First-principles data

- Ta3VO6 (R-3): PBE highest magnetic moment on any atom 1.10 Bohr magnetons, volume magnetization μ0M 0.09 T, abs((N_↑ − N_↓)/(N_↑ + N_↓)) at EF 81 %, lowest energy among non-FM spin configurations, referenced to FM 4 meV per magnetic atom
- Cs2Li4Te3 (I4/mmm): G₀W₀@r2SCAN (with r2SCAN's spin-orbit coupling added) calculated Eg^dir (G0W0+SOC) 3.77 eV, calculated Eg,dir − Eg (G0W0+SOC) 0.02 eV
- Li6CS (P4/mmm): r2SCAN+rVV10 calculated electronic band gap 1.2 eV
- NaBC2O6 (C2): HSE06 net magnetization 0.0 μB per atom
- YBeGa (P-6m2), no spin: r²SCAN theoretical density 5.05 g/cc, cohesive energy per atom 4.07 eV atom⁻¹, density of states at the Fermi level 0.534 per eV per atom
- CoPt2Cu (P4/mmm): r²SCAN atomic volume 14 Å³ per atom
- Mn2Mo3O8 (R3m): r2SCAN+U enthalpy of formation -1.9 eV atom⁻¹
- Ni6RhO8 (Fm-3m): r2SCAN+U highest magnetic moment on any atom 1.67 Bohr magnetons, volume magnetization μ0M 0.08 T, abs((N_↑ − N_↓)/(N_↑ + N_↓)) at EF 100 %, lowest energy among non-FM spin configurations, referenced to FM -69 meV per magnetic atom
- Cs4Cu3F8 (Immm): PBE highest magnetic moment on any atom 0.58 Bohr magnetons, volume magnetization μ0M 0.00 T, lowest energy among non-FM spin configurations, referenced to FM -2 meV per magnetic atom
- ordered IrSeI0.5Br0.5 (Pmc21): r²SCAN net magnetization 0.0 μB per atom
- MnP (manganese monophosphide) (P63/mmc): r²SCAN theoretical density 5.06 g/cc, decomposition energy (negative if stable) -53 meV atom⁻¹, cohesive energy per atom 3.86 eV atom⁻¹, density of states at the Fermi level 0.52 per eV per atom; vs observed: MnP (Pnma): density = 5.706 g/cm³ (X-ray)
- Cs2SbS2 (C2/m): r2SCAN+rVV10 atomic volume 40 Å³ per atom
- La2RhCd (Fm-3m): r²SCAN enthalpy of formation -0.4 eV atom⁻¹
- Cs2K2AuBi (P-6m2): r2SCAN+rVV10 theoretical density 5.08 g/cc, decomposition energy (negative if stable) 59 meV atom⁻¹, cohesive energy per atom 2.04 eV atom⁻¹
- CrSe (chromium monoselenide) (P4/nmm): r²SCAN theoretical density 4.77 g/cc, decomposition energy (negative if stable) 170 meV atom⁻¹, cohesive energy per atom 3.56 eV atom⁻¹, density of states at the Fermi level 0.11 per eV per atom; vs observed: CrSe (hexagonal, P63/mmc): density = 6.1 g/cm³ (298 K)
- SrPtAl (Pnma): r²SCAN DOS(EF)/(mean DOS on the fuller side) 0.95, electronic density of states (DOS) averaged over the fuller side 0.51 per eV per atom
- Ga2ZrI6 (P-31m): HSE06 calculated Eg^dir 1.64 eV
- NbO(PO4) (P4/n): r²SCAN atomic volume 12 Å³ per atom; vs observed: volume = 11.97 Å³/atom (298 K, diffraction)
- HfF4 (hafnium(IV) fluoride) (P4/nbm): r2SCAN+rVV10 net magnetization 0.0 μB per atom
- Ca2Cu3O2Cl4 (I4/mmm): r2SCAN+rVV10 theoretical density 3.94 g/cc, decomposition energy (negative if stable) 104 meV atom⁻¹, cohesive energy per atom 4.24 eV atom⁻¹
- AgBiSnSe3 (P3m1): HSEsol atomic volume 25 Å³ per atom
- CaTcO3 (Pnma): r²SCAN maximum altermagnetic splitting ΔE_max 0.20 eV, average altermagnetic (AM) splitting of opposite-spin bands 0.023 eV, E(lowest non-altermagnetic order) − E(lowest altermagnetic order) 26.2 meV per magnetic atom
- Cs3CuO3 (C2/m): r2SCAN+rVV10 net magnetization 0.0 μB per atom
- ScBe4Al (F-43m): r²SCAN net magnetization 0.0 μB per atom
- TbThN2F (P3m1): r²SCAN enthalpy of formation -2.5 eV atom⁻¹
- Zr2Rh2PbBi (P-4m2): r²SCAN theoretical density 10.14 g/cc, decomposition energy (negative if stable) 18 meV atom⁻¹, cohesive energy per atom 5.25 eV atom⁻¹, density of states at the Fermi level 0.95 per eV per atom
- LiSrTaO4 (P4/nmm): r²SCAN enthalpy of formation -3.0 eV atom⁻¹
- Mn7Cl12 (R-3m): r2SCAN+U+rVV10 atomic volume 23 Å³ per atom
- TiOF (titanium(III) oxyfluoride) (P4/mmm): r²SCAN enthalpy of formation -3.4 eV atom⁻¹
- K2CuBi (Cmcm): HSE06 calculated electronic band gap 1.4 eV
- La2Tb3Mg3 (Pn-3m): PBE (remark: 4f moments left out) net magnetization 0.0 μB per atom
- NaVN2 (I-42d): the RPA on formation and cohesion (on r2SCAN's orbitals) ΔEf^RPA -0.65 eV atom⁻¹